Calculated properties

With DFT-HSE06, we obtain for CsKNaAlH2F4 (I-4m2) a calculated energy gap of 6.98 eV.

With r2SCAN+rVV10, we obtain for Sr4Bi2Te (I-42d) a ρ_calc of 5.86 g/cc, a decomposition energy (negative if stable) of -26 meV/atom and a cohesive energy per atom of 3.60 eV/atom.

With DFT-r2SCAN, we obtain for wurtzite-stannite Cu2CdGeS4 (Pmn21) an atomic volume of 19.8 Å^3/atom. In experiments on Cu2CdGeS4 (Pmn21), the volume is 19.85 Å³/atom (diffraction).

Calculations on cubic SrFeO3 with r2SCAN, from the optical spectrum yield a Drude plasma frequency of 3.73 eV.

With DFT-r2SCAN, we obtain for the (100) face of ScCuAl4 (P4/mmm) an E_surf of 1.45 J m-2.

With phonons at Γ and the response to a field (r2SCAN), we obtain for MoO3 (I23) (temperature: 900, bands: hse06, carriers: electrons, doping: 19) a static permittivity entered in the AMSET transport calculation of 14.5 and an effective PO phonon energy ħω_PO of 85 meV.

With DFT-r2SCAN, we obtain for V4C3 (R-3m) an atomic volume of 9.7 Å^3/atom.

Calculations on Ca6FeN5 (Pbcm) with DFT-r2SCAN yield a bulk modulus B_0 of 83 GPa.

Calculations on Se2S (C2) with DFT-HSE06 yield a calculated energy gap of 2.25 eV.

With DFT-r2SCAN, we obtain for V3MoN4 (P63/mmc) an atomic volume of 9.0 Å^3/atom.

With r2SCANh, we obtain for Sr5As2O2 (Ima2) an ε_s of 15.7.

Calculations on La2AuGe3 (Imm2) with DFT-r2SCAN yield a ρ_calc of 8.02 g/cc, a decomposition energy (negative if stable) of 11 meV/atom, a cohesive energy per atom of 4.70 eV/atom and a total density of states (TDOS) at E_F of 0.55 per eV per atom.